Simulation summary

Calculations on Sn2ZnO3 (P-3m1, No. 164) with r2SCAN yield a density ρ of 7.041 g cm⁻³, a mean NN distance of 2.353 Å, a cell parameter a of 3.294 Å, a c of 8.803 Å and a mean distance between the tin site and the 6 closest atoms of 2.513 Å. With LDA, we obtain for GaBP2 (R3m, No. 160) a calculated bandgap energy of 0.28 eV. Calculations on ZrCoSb (F-43m) (on the lattice of TiCoSb) with PBEsol yield a mean NN distance of 2.519 Å and a mean distance between the zirconium site and the 4 closest atoms of 2.519 Å. With PBEsol, we obtain for L12 ScGa3 (-2.25% biaxial strain in the (111) plane) a cell parameter a of 4.015 Å, a density ρ of 6.526 g cm⁻³, a mean NN distance of 2.800 Å, a shortest Sc–neighbor distance in the first coordination shell of 2.800 Å, a longest Sc bond length in the first coordination shell of 2.877 Å and a strain component in the direction normal to (111) of 1.756 %. Experiment gives unstrained ScGa3 (cubic AuCu3-type, Pm-3m) a = 4.092 Å (powder X-ray diffraction). Calculations on zinc-blende BAs (at 6 GPa) with r2SCAN yield an effective mass of electrons of 0.28 m₀. With LDA, we obtain for TaAl3 (P4/mmm) a formation energy of -0.11 eV atom⁻¹. As measured, TaAl3 (I4/mmm) has a formation enthalpy of -26.1 kcal/mol (298 K). Calculations on MoSi3C4 (P3m1, No. 156) with PET-OMAD-S (machine-learned potential) yield a shear modulus (VRH average) of 114.0 GPa, an isotropic Young's modulus in the Voigt–Reuss–Hill (VRH) scheme of 290.3 GPa, an elastic stiffness c11 of 382.9 GPa, an elastic stiffness c12 of 126.5 GPa, an elastic stiffness c13 of 108.7 GPa and an elastic stiffness c33 of 470.6 GPa. Calculations on alpha-Ta (at 8 GPa) with PET-OMAD-S (machine-learned potential) yield a longitudinal acoustic velocity (polycrystalline average) of 3.718 km/s, an aggregate shear-wave velocity V_S of 1.300 km/s and a Debye temperature derived from elastic moduli of 171.3 K. In experiments on Ta (Im-3m) at ambient pressure, the longitudinal speed of sound is 4.16 km/s (300 K, Hill average of single-crystal elastic constants) and the transverse speed of sound is 2.09 km/s (polycrystal). In experiments on Ta (bcc, Im-3m) at ambient pressure, the Debye temperature is 245 K (298 K). With GW (G0W0 from PBE), we obtain for In2PAs (P3m1, No. 156) a calculated bandgap energy of 0.58 eV. Calculations on Ta2VTiC2 (P3m1) with MACE-MPA-0 (machine-learned potential) (remark: without LO-TO splitting) yield a maximum zone-center phonon frequency (no LO-TO splitting) of 546 cm-1. With LDA, we obtain for zinc-blende CdS (F-43m) (at 4 GPa) a harmonic average of the effective mass of holes over crystal directions of 0.257 m₀. In the lab, CdS (wurtzite, P63mc) at ambient pressure shows a hole mass of 0.8 m_e. Calculations on GaAlN2 (R3m, No. 160) (-1.6% biaxial strain in the (0001) plane) with PET-MAD-S 1.6 (machine-learned potential) yield an energy difference ΔE with respect to the unstrained lattice of 8.554 meV atom⁻¹ and a mean biaxial stress (tension positive) of -8.099 GPa.